First-principles data

Compound & Symmetry & Method & Remark & Result & experimental value \\
\hline
ilmenite TiNiO3 & R-3 & vdW-DF3-opt2 & in its own antiferromagnetic order & magnetic moment 0.00 Bohr magnetons per atom & saturation moment per atom 0.446 μB (in a saturating field, 1.5 K, pulsed-field magnetisation) \\
orthorhombic cesium silver vanadium sulfide (Cs2AgVS4) & Fddd & PBE+D3 & - & theoretical E_gap 1.41 eV & - \\
tetragonal Cu3Ba2O4Cl2 & I4/mmm & MS2 & - & longitudinal acoustic velocity (v_L) 4.42 km s⁻¹; transverse elastic wave velocity 2.38 km s⁻¹; T_Debye 272 K & - \\
calcite-type CoCO3 & - & HSE06 & - & lattice parameter along the a axis 4.660 Å; c-axis lattice parameter 14.995 Å & a = 4.658, c = 14.958 Å (calcite type (cobalticalcite), 299 K, X-ray diffraction) \\